Computed values

When In3BN2P2 (No. 156) is calculated with RPA@r2SCAN, the formation energy is 0.01 eV atom⁻¹.
When CoNi (No. 62) is calculated with DFT-PBEsol, the average volume per atom is 10.4 Å^3/atom.
When In3GaSe3S (No. 160) (+1.2% shear strain between [11-20] and [0001]) is calculated with DFT (LDA), the hole effective mass (harmonic mean over directions) is 0.131 m_0.
We ran hybrid DFT (HSE06) on Y4Au3Zn (No. 123) (-2% biaxial strain in the (001) plane) and found that its electronic DOS in a window of about ±0.2 eV centered on the Fermi energy is 0.483 states/eV per atom and its average in-plane stress (tensile positive) is -2.917 GPa.
We ran PBEsol+DMFT on HfZrNiCo (No. 216) (on the lattice of HfZrRuCo) and found that its theoretical VBM–CBM gap is 0.00 eV.
We ran HSE12 on HfTi4Te10 (No. 164) and found that its theoretical VBM–CBM gap is 0.00 eV.
When LaCuSn2 (No. 63) is calculated with MS-PBEl (remark: doubtful: it includes the strain energy of another functional's geometry), the formation energy is -0.63 eV atom⁻¹.
When C16H6S6 (No. 15) (at 0.5 GPa) is calculated with r2SCAN+D3(BJ), the average volume per atom is 12.1 Å^3/atom. In experiments on C16H6S6 (C2/c) at ambient pressure, the volume is 12.73 Å³/atom (160 K, diffraction).
We ran N12 on PtCoNi (No. 156) and found that its electronic DOS in a window of about ±0.2 eV centered on the Fermi energy is 1.217 states/eV per atom, its spin polarization P close to the Fermi level is -68.38 % and its largest on-site spin moment is 1.778 μB.
When WRu6Al5 (No. 65) is calculated with DFT (r2SCAN), the lattice constant a is 4.255 Å, the unit-cell edge length b is 12.72 Å, the unit-cell parameter c is 6.004 Å, the density ρ is 9.457 g cm⁻³ and the mean distance to the closest neighbouring atom is 2.588 Å.
We ran DFT-PBEsol on Ta2MoPd9 (No. 123) (+1.2% biaxial strain in the (001) plane) and found that its average volume per atom is 15.1 Å^3/atom.
We ran PET-OMat-S (machine-learned potential) on LaAu4Cd3 (No. 123) and found that its lowest zone-centre optic mode frequency (negative when imaginary) is -37.94 cm^-1.
When Mo2RhCo (No. 123) is calculated with BLYP, the electronic DOS in a window of about ±0.2 eV centered on the Fermi energy is 0.586 states/eV per atom and the average band velocity magnitude at EF is 5.833 10⁵ m/s.
We ran optB88-vdW on SrPdIn3Ga (No. 8) (-1.5% uniaxial strain along [010]) and found that its electronic DOS in a window of about ±0.4 eV centered on the Fermi energy is 0.404 states/eV per atom.
When Rb2SnBr2I2 (No. 139) is calculated with hybrid DFT (HSE06), the bulk modulus K is 14 GPa.
We ran DFT (r2SCAN) on PdSn4 (Ccce) (+3% biaxial strain in the (001) plane) and found that its average in-plane stress (tensile positive) is 2.005 GPa.
We ran hybrid DFT (HSE06) on CdWN2 (No. 194) and found that its average volume per atom is 11.1 Å^3/atom.
When Cs2Pb2AsP (R3m) is calculated with hybrid DFT (HSE06), the conduction-band effective mass is 0.31 m_0.
We ran PBEsol+DMFT on Zr2IrCo (No. 166) (+0.75% shear strain between [110] and [001]) and found that its largest paramagnetic-state d-shell local moment at long times is 0.722 μB, its maximum short-time (τ = 0) d-shell moment is 1.525 μB and its mass enhancement factor is 1.711.
We ran DFT (r2SCAN) on ZrSnSe2S2 (No. 81) (at 3 GPa) and found that its volumetric change is -14.09 %.
When MgZnS2 (No. 115) (-0.75% biaxial strain in the (001) plane) is calculated with vdW-DF3-opt2, the energy relative to the unstrained structure is 0.543 meV atom⁻¹ and the average in-plane stress (tensile positive) is -0.542 GPa.
When Hg4SSe2Te (No. 5) is calculated with hybrid DFT (HSE06) (remark: doubtful: it includes the strain energy of another functional's geometry), the configurational energy (P-4m2 ordering taken as zero) is 0.118 meV atom⁻¹.
We ran MACE-MPA-0 (machine-learned potential) on Ti3IrCo2 (P-3m1) and found that its isotropic shear modulus μ (Hill approximation) is 38.00 GPa, its Young's modulus E in the Hill approximation is 106.5 GPa, its elastic constant C11 is 252.5 GPa, its elastic constant C12 is 151.1 GPa, its elastic constant C13 is 135.3 GPa and its elastic constant C33 is 267.6 GPa.
We ran DFT-PBEsol on WMnFeGa (No. 93) (at 15 GPa) and found that its electronic DOS in a window of about ±0.4 eV centered on the Fermi energy is 0.551 states/eV per atom.